According to MS2, a vanadium-for-W substitution in C11b tungsten disilicide (20% V doping) has a mean density of states in a window of roughly ±0.4 eV centred on E_F of 0.223 states/eV per atom.
At the r2SCAN level, a neutral Ta vacancy in TaNbRu6 [C2/m] (32-atom cell) shows a mean density of states in a window of roughly ±0.4 eV centred on E_F of 1.079 states/eV per atom.
According to PET-OMat-S (machine-learned potential), an orthorhombic ruthenium diboride(100) slab (5.7 Å slab) has a surface formation energy of 2.34 J m⁻².
At the PET-MAD-S 1.6+D3(BJ) (machine-learned potential) level, GaIn3Se4 [P1] (remark: doubtful: it relaxed to a cell whose proportions differ from the given one's by over 8%) shows a cell volume per atom of 26.4 A^3/atom.
At the PET-OMat-S (machine-learned potential) level, CrB-type calcium monosilicide shows a cell volume per atom of 23.8 A^3/atom. In the lab, it shows a volume of 24.22 Å³/atom (diffraction).
At the PBE+D3(BJ) level, a sheet of HfZrN2Cl2 [R3m] (1 layer) shows a VBM depth below vacuum of 6.65 eV.
At the LDA level, CsCl-type MnV shows a mean density of states in a window of roughly ±0.2 eV centred on E_F of 0.344 states/eV per atom and an average v_F of 5.427 10⁵ m/s.
At the AM05 level, an I_Se center in LaNaOSe [R3m] (1-in-13 replacement) shows a computed widest DOS gap near the Fermi level E_F of 1.897 eV and a computed HOMO-LUMO energy gap ΔE_HL of 0.000 eV.
According to PBEsol, an AlGa3N4(11-20) slab [P3m1] (6.4 Å slab) has a CBM depth below vacuum of 3.87 eV.
According to HSE06@PBE, an AsGa3P2(110) slab [Cmc21] (7.6 Å slab) has a VBM depth below vacuum of 5.79 eV.
At the PET-MAD-S 1.6 (machine-learned potential) level, a CdMgTe2(11-20) slab [P3m1] (11.4 Å slab) shows a surface formation energy of 0.30 J m⁻².
At the PBEsol level, a diamond cubic tin(001) slab (H-terminated 6.5 Å slab) shows a centre-to-centre vertical distance between the film's highest and lowest atoms other than hydrogen of 4.786 angstrom and a smallest separation between two non-hydrogen atoms of 2.803 angstrom.
At the r2SCAN level, Cd5Mg2O8Zn [Pm] shows an average bond length from Zn to its 4 closest atoms of 2.002 angstrom and an average bond length from Cd to its 4 closest atoms of 2.198 angstrom.
According to LDA, a Ge2Si(100) slab [C2/m] (H-terminated 11.9 Å slab) has a VBM depth below vacuum of 4.36 eV.
At the PBE level, a Mg_Cu center (site 1 of 4) in Cu7InO4 [C2/m] (1-in-14 replacement) shows a computed widest DOS gap near the Fermi level E_F of 0.434 eV and a computed HOMO-LUMO energy gap ΔE_HL of 0.000 eV.
At the PBEsol+D3(BJ) level, an Al4AsP2Sb(11-20) slab [R3m] (8.1 Å slab) shows a CBM depth below vacuum of 4.24 eV.
At the r2SCAN level, FeTi2S4 [C2/m] shows a mean density of states in a window of roughly ±0.2 eV centred on E_F of 0.489 states/eV per atom.
According to r2SCAN, Bi substituting for Mg (site 1 of 4) in Mg7ZnS8 [Cmmm] (1 in 21) has a substitution energy E_sub of 4.89 eV.
According to PBEsol, the (11-20) surface of CdPbSSe [R3m] (4.1 Å film) has a mean nearest-neighbour distance of 2.565 angstrom, a distance between the top and bottom atomic planes of the slab of 2.256 angstrom and a minimum interatomic distance of 2.500 angstrom.
According to PBEsol+D3(BJ), a neutral Vac_N center in Al6C3N2 [R-3m] (simulation box of 33 atoms) (remark: doubtful) has a M_tot per cell of 0.000 μ_B and a max. atomic spin moment m_s of 0.000 μ_B.
At the r2SCAN level, AlAs2In4N4Sc [P3m1] shows a cell volume per atom of 18.1 A^3/atom.
According to PBE, a sheet of BiSSc3Se2Te3 has a computed bandgap energy of 0.81 eV.
According to optB88-vdW, a neutral Ge_C center in CGe3Si4 [P-43m] (64-atom cell, μ_i = μ_i(pure element)) (remark: doubtful: it includes the strain energy of another functional's geometry) has an energy of formation of -1.09 eV.
At the PBEsol level, a S_Te center in manganese telluride (MnTe) [Cmcm] (1-in-16 replacement) shows a mean density of states in a window of roughly ±0.4 eV centred on E_F of 0.662 states/eV per atom, a M_tot per cell of 0.000 μ_B and a max. atomic spin moment m_s of 3.679 μ_B.
According to HSE06, a (110) film of gallium phosphide (GaP) (approximately 8 Å thick, with Sb on the outermost P sites) has a computed bandgap energy of 0.71 eV.
At the PBEsol level, Mo2N4TaW [P-6m2] shows a mean density of states in a window of roughly ±0.4 eV centred on E_F of 0.337 states/eV per atom.
According to PBE, the (010) surface of Sc2InAlN4 [C2/m] (7.9 Å film) has a computed bandgap energy of 0.63 eV.
According to PBEsol, the (11-20) surface of CSi3 [R3m] (8.3 Å film) has a mean density of states in a window of roughly ±0.2 eV centred on E_F of 0.284 states/eV per atom.
According to LAK, the (0001) surface of lonsdaleite (carbon) (H-terminated 10.4 Å slab) has a computed bandgap energy of 2.85 eV. Experimentally, bulk C (phase not stated) has a band gap of 5.5 eV (293 K, insulating carbon).
At the r2SCAN+D4 level, a beta-silicon carbide(110) slab (H-terminated 15.4 Å slab) shows a CBM depth below vacuum of 3.23 eV.
At the PBEsol level, a neutral Vac_Ag center (site 2 of 2) in AgCl2Na [P2/m] (24-atom cell, μ_i = μ_i(pure element)) (remark: doubtful: it includes the strain energy of another functional's geometry) shows an energy of formation of 0.65 eV.
At the PET-OMAD-S (machine-learned potential) level, HgZn4Se2STe2 [R3m] shows a cell volume per atom of 25.0 A^3/atom.